MACE-MPA-0 (machine-learned potential) run on Ca2K3Cl7 in I4/mmm, no. 139 finished: volume = 32.4 Å³ per atom
DFT (LDA) run on Sn3Ge2 in R-3m finished: volume = 23.1 Å³ per atom
DFT-PBEsol run on VPbN2 in R-3m, no. 166, at 8 GPa finished: volume = 11.9 Å³ per atom
DFT-PBE run on CuAl2 in I4/mmm finished: volume = 14.8 Å³ per atom; vs observed: CuAl2 (I4/mcm): volume = 14.96 Å³/atom (diffraction)